Benchmark for YbMg2 (P63/mmc)

Volume
- calculated, r2SCAN: 26.82 Å³/atom
- calculated, PBEsol: 27.24 Å³/atom
- calculated, MACE-MPA-0 (machine-learned potential): 28 Å³/atom
- measured: 28.33 Å³/atom (diffraction)

Formation energy
- calculated, r2SCAN: -0.126 eV/atom
- calculated, MACE-MPA-0 (machine-learned potential): -0.092 eV/atom
- calculated, PBEsol: -0.089 eV/atom
- measured: -40.49 kJ/mol, or -0.1399 eV/atom (formation enthalpy, high-temperature drop calorimetry)